DFT results

compound; symmetry; case; theory; volume per atom [A^3/atom]; experiment
GeCu2O4; Fddd; -1% biaxial strain in the (110) plane; CHGNet 0.3.0 (machine-learned potential); 11.1; -
Au3Hg2; I4/mmm; -; DFT-PBEsol; 18.4; -
Sr3VPO8; R3m, no. 160; 2.5 GPa; r2SCAN+D3(BJ)-ATM; 13.0; -
PdTe2Se3; Pm; -; HISS+SOC; 25.2; -
Ca2SbN3; C2/c; -; HSEsol; 15.5; -
In2ZrTi; P4mm, no. 99; -; DFT-HSE06; 21.8; -
MgCoGe; P4/nmm, no. 129; -; rev-vdW-DF2; 15.4; -
TlHfS2Cl; P2_1/m, no. 11; -; DFT-r2SCAN; 26.6; -
Ba2CoAl; R3m; -; vdW-DF-cx; 32.1; -
Ca4PSbBr2; P2/m, no. 10; -; DFT-PBEsol; 28.5; -
Pt2Cu3; R-3m, no. 166; biaxially strained by +1.2% in the (0001) plane; DFT-HSE06; 13.6; -
MgGa2Se4; P-42m, no. 111; -; r2SCAN50; 24.7; -
BeO2; Pa-3, no. 205; -; DFT-r2SCAN; 6.5; -
CsLiSe; P-6m2; -; DFT-r2SCAN; 31.0; -
FeTe; P63/mmc; -; MS-PBEl; 17.8; volume = 17.67 Å³/atom (diffraction)
Ti4ZnInC2; P-6m2, no. 187; -; DFT-r2SCAN; 14.4; -
Rh5Co; P4/mmm; at 1.5 GPa; PET-OMat-S (machine-learned potential); 13.4; -
Hf3ZrRu4Sb4; P-43m, no. 215; -; DFT-PBEsol; 20.4; -
RbCsI2S6; Pm, no. 6; -; DFT-HSE06; 35.4; -
Ga3P2Sb; I-4m2, no. 119; 6 GPa; PET-MAD-S 1.6+D3(BJ) (machine-learned potential); 20.9; -
NbMo2Cu; P4/mmm, no. 123; -; HISS; 15.0; -
Sc3GaN4; Pmmm, no. 47; -; DFT-PBEsol; 10.8; -
MnCo4; I4/m, no. 87; -; MACE-MPA-0 (machine-learned potential); 11.2; -
CdHg3ZnS5; R3m, no. 160; -; DFT-PBEsol; 23.9; -